Computed values

stannite Cu2HgSnSe4 [I-42m, tetragonal], vanadium-on-Sn substitution, substitution level 1/5 by HISS => computed widest band gap in the vicinity of the Fermi level 0.758 eV, computed occupied-unoccupied gap 0.758 eV, total magnetization of the cell 1 μB, largest atomic spin magnetic moment 1.551 μB; vs experiment: undoped Cu2HgSnSe4 (tetragonal, I-42m): band gap 0.17 eV
Fr2LiYAt6 [Fm-3m, cubic] by HSE06 => computed widest band gap in the vicinity of the Fermi level 3.523 eV, computed occupied-unoccupied gap 3.523 eV
Ga2S3 [I41md], Ge substituting for Ga, 1 in 16 by optPBE-vdW => computed widest band gap in the vicinity of the Fermi level 1.315 eV, computed occupied-unoccupied gap 0.236 eV; vs experiment: undoped Ga2S3 (Cc): band gap 3.2 eV
MgBi2F12 [P-1, triclinic] by evGW@r2SCAN (remark: doubtful) => computed widest band gap in the vicinity of the Fermi level 7.488 eV
wurtzite-derived Mg2PN3 by HISS => computed widest band gap in the vicinity of the Fermi level 5.983 eV, computed occupied-unoccupied gap 5.983 eV; vs experiment: band gap 5.0 eV (powder, diffuse reflectance)
Ge2Si [Pmm2, orthorhombic] by LDA => computed widest band gap in the vicinity of the Fermi level 0.222 eV, computed occupied-unoccupied gap 0.222 eV
Sc2InAlN4 [Cmmm], neutral Al-on-In antisite, 48-atom cell by DD-r2SCANH => computed widest band gap in the vicinity of the Fermi level 2.138 eV, computed occupied-unoccupied gap 2.138 eV
CoGeTe [Pbca, orthorhombic] by r2SCAN+rVV10 => computed widest band gap in the vicinity of the Fermi level 0.234 eV, computed occupied-unoccupied gap 0.234 eV; vs experiment: band gap 0.6 eV (orthorhombic, approximate)
chalcopyrite AgGaS2 [I-42d, tetragonal] by GW (G0W0@HSE06) => computed widest band gap in the vicinity of the Fermi level 2.403 eV, computed occupied-unoccupied gap 2.403 eV; vs experiment: band gap 2.6 eV
Ag4CdGe2S7 [Cc, monoclinic], Te-on-S substitution (TeS) (site 6 of 7), substitution level 1/14 by HSE06 => computed widest band gap in the vicinity of the Fermi level 1.766 eV, computed occupied-unoccupied gap 1.766 eV
CsIrS2 [P6_3/mmc, hexagonal] by r2SCANh => computed widest band gap in the vicinity of the Fermi level 2.193 eV, computed occupied-unoccupied gap 2.193 eV
TiGeO4 [Pmmm, orthorhombic], F-on-O substitution (FO) (next to 1 Ge and 2 Ti), substitution level 1/24 by HSE06 => computed widest band gap in the vicinity of the Fermi level 1.978 eV, computed occupied-unoccupied gap 1.391 eV, total magnetization of the cell 1 μB, largest atomic spin magnetic moment 0.544 μB
Ca2SnO4 [Pbam], Nb substituting for Sn, 1 in 4 by HSE06 => computed widest band gap in the vicinity of the Fermi level 2.942 eV, computed occupied-unoccupied gap 1.268 eV, total magnetization of the cell 1 μB, largest atomic spin magnetic moment 0.738 μB; vs experiment: undoped Ca2SnO4 (Pbam): band gap 5.05 eV
K2PbCr2O8 [R-3m, rhombohedral] by HSE06 => computed widest band gap in the vicinity of the Fermi level 3.622 eV, computed occupied-unoccupied gap 3.622 eV
Sc13Ag13SO25 [R3, rhombohedral] by RS-DDH => computed widest band gap in the vicinity of the Fermi level 3.772 eV, computed occupied-unoccupied gap 3.772 eV
Rb4Ag2As2SeS7 [P1, triclinic], pair in the middle configuration by r2SCAN50 => computed widest band gap in the vicinity of the Fermi level 5.141 eV, computed occupied-unoccupied gap 5.141 eV
CsLiMgS2 [C2/m, monoclinic], Te-on-S substitution (TeS) (5-fold site), substitution level 1/12 by GW (G0W0@HSE06) => computed widest band gap in the vicinity of the Fermi level 4.341 eV, computed occupied-unoccupied gap 4.341 eV
ScInW2O8 [P-3m1, trigonal], neutral O monovacancy (VO) (1-fold site), calculated in a cell of 36 atoms by HSEsol+SOC => computed widest band gap in the vicinity of the Fermi level 2.924 eV, computed occupied-unoccupied gap 2.924 eV
LiHg2AlSe4 [I-4, tetragonal], Zn-on-Hg substitution (ZnHg) (site 1 of 2), substitution level 1/10 by PBEsol => computed widest band gap in the vicinity of the Fermi level 1.002 eV, computed occupied-unoccupied gap 1.002 eV
Al2SSe2 [I4_1md, tetragonal], neutral Al monovacancy (VAl), calculated in a cell of 30 atoms by LDA => computed widest band gap in the vicinity of the Fermi level 1.314 eV, computed occupied-unoccupied gap 0.000 eV
LaAuOS [Cmme], neutral O vacancy, 32-atom cell by HSE06 => computed widest band gap in the vicinity of the Fermi level 0.690 eV, computed occupied-unoccupied gap 0.000 eV, largest atomic spin magnetic moment 0.043 μB
Ra2CuInO4 [P4/mmm, tetragonal], Ga-on-In substitution (GaIn), substitution level 1/4 by r2SCAN0 => computed widest band gap in the vicinity of the Fermi level 3.789 eV, computed occupied-unoccupied gap 3.789 eV
dolomite-type MnB2SnO6, Si-on-B substitution (SiB), substitution level 1/8 by LDA (remark: doubtful) => computed widest band gap in the vicinity of the Fermi level 0.494 eV
ZnGaAlSe3Te [P1, triclinic] by HSE06 => computed widest band gap in the vicinity of the Fermi level 2.581 eV, computed occupied-unoccupied gap 2.581 eV